First-principles data

BEEF-vdW run on lead germanate (Pb5Ge3O11) (space group P3, trigonal) finished: lattice constant a = 10.512 Å, lattice constant c = 11.006 Å [observed: a = 10.19, c = 10.624 Å (ferroelectric, trigonal P3)]
r2SCAN+D4 run on stannite-type CZTSe finished: lattice constant a = 5.666 Å, lattice constant c = 11.372 Å [observed: a = 5.696, c = 11.385 Å]